Computed values

Calculations on Sr2HfTiO6 in P4mm with DFT-PBE yield a ρ of 6.234 g/cm³, a unit-cell edge length a of 4.042 angstrom, a lattice parameter c of 8.114 angstrom and a mean distance between the hafnium site and the 6 closest atoms of 2.057 angstrom. With PET-OMAD-S (machine-learned potential), we obtain for hexagonal close-packed Re ((0001) in-plane biaxial strain of +0.75%) (remark: without LO-TO splitting) a top zone-centre optical mode of 148 cm-1. With WC, we obtain for LiNbNCl in P-6m2 an average DOS within approximately ±0.2 eV of the Fermi level of 0.524 states/eV per atom. Calculations on YScGaN3 in P3m1 with DFT-PBE yield a ρ of 5.683 g/cm³, an average nearest-neighbor distance ⟨d_NN⟩ of 2.262 angstrom, a unit-cell edge length a of 3.265 angstrom, a lattice parameter c of 7.772 angstrom and a mean distance between the gallium site and the 6 closest atoms of 2.226 angstrom. With optB88-vdW, we obtain for Li2PbNAs in P4/mmm, #123 ((001) in-plane biaxial strain of -1%) (remark: without LO-TO splitting) a top zone-centre optical mode of 529 cm-1. With MACE-MPA-0 (machine-learned potential), we obtain for FePt2Au in P4/mmm, #123 (remark: not the ground state) an elastic modulus C44 of 79.83 GPa, a Poisson's ratio (Hill) of 0.346, an aggregate compressional wave velocity V_P of 4.135 km/s, a transverse acoustic velocity v_T in polycrystalline form of 2.008 km/s and an elastic-constant Debye temperature T_D of 269.6 K. With DFT-PBEsol, we obtain for GeHf3O8 in P2/m a volume of 11.8 Å^3/atom. With MACE-MPA-0 (machine-learned potential), we obtain for AgCuAuSn in F-43m a lowest optical phonon frequency at Γ (imaginary shown as negative) of 78.96 cm-1. Calculations on BeIBr in Ima2, #46 ((001) in-plane biaxial strain of -3.6%) with HSE06@PBE yield a calculated E_gap of 5.24 eV. With DFT-PBEsol, we obtain for NaCl-type RbI (P = 1.5 GPa) a harmonic average of the effective mass of holes over crystal directions of 0.895 m_e. With DFT-PBE, we obtain for K2AlBZrO6 in R3m, #160 a unit-cell edge length a of 5.628 angstrom, a lattice parameter c of 17.55 angstrom, a ρ of 3.137 g/cm³ and an average nearest-neighbor distance ⟨d_NN⟩ of 1.829 angstrom. With CHGNet 0.3.0 (machine-learned potential), we obtain for CrMoN2 in P63/mmc, #194 ((0001) in-plane biaxial strain of +3.6%) a strain energy E_s of 25.92 meV atom⁻¹ and an average in-plane stress (σ_xx + σ_yy)/2 (tensile > 0) of 10.22 GPa. Calculations on AlB2-type HfB2 in P6/mmm with DFT (LDA) yield a lowest optical phonon frequency at Γ (imaginary shown as negative) of 458.1 cm-1. With DFT-PBEsol, we obtain for SrZnAsF in P4/nmm, #129 (remark: doubtful) a harmonic average of the effective mass of holes over crystal directions of 0.338 m_e. Calculations on Fe4Mn in R-3m (at 4.5 GPa) with DFT-PBE yield a unit-cell edge length a of 2.447 angstrom, a lattice parameter c of 30.07 angstrom, a ρ of 8.888 g/cm³ and an average nearest-neighbor distance ⟨d_NN⟩ of 2.444 angstrom. Calculations on K2AgCoF6 in Fm-3m (+1% biaxial strain in the (001) plane) with PET-OMat-S (machine-learned potential) yield a volume of 15.6 Å^3/atom. With PBE+D3, we obtain for Ga2AlAs2P in I-4m2 a formation energy of -0.44 eV/atom. Calculations on Cu2PbO2 in C2/c, #15 ((001) in-plane biaxial strain of -0.75%) with DFT-PBE yield a unit-cell edge length a of 8.206 angstrom, a b-axis lattice constant of 8.381 angstrom, a lattice parameter c of 6.134 angstrom, a ρ of 7.806 g/cm³, an average nearest-neighbor distance ⟨d_NN⟩ of 1.959 angstrom and a shortest center-to-vertex distance in the Cu coordination polyhedron of 1.874 angstrom. In the lab, Cu2PbO2 (C2/c) shows a = 8.223, b = 8.289, c = 6.015 Å (diffraction, on the paper's own axes). With rev-vdW-DF2, we obtain for HfZr2TiSe8 in P2/m, #10 a volume of 24.1 Å^3/atom. Calculations on Rb2TiF6 in P-3m1, #164 (in the Rb2HfF6 lattice) with DFT-r2SCAN yield a calculated E_gap of 5.33 eV. Calculations on Zr3Nb3C4 in P3m1, #156 with DFT (LDA) yield a volume of 13.9 Å^3/atom. Calculations on Se3Cl2 in P21/c with GLLB-SC (remark: doubtful) yield a harmonic average of the effective mass of holes over crystal directions of 1.544 m_e. Calculations on CuPt-ordered In2AsSb in R3m, #160 with DFT (LDA) yield a volume of 30.7 Å^3/atom. Calculations on CdZnTe2 in P3m1, #156 ((0001) in-plane biaxial strain of +1%) with PET-MAD-S 1.6 (machine-learned potential) (remark: without LO-TO splitting) yield a top zone-centre optical mode of 174 cm-1.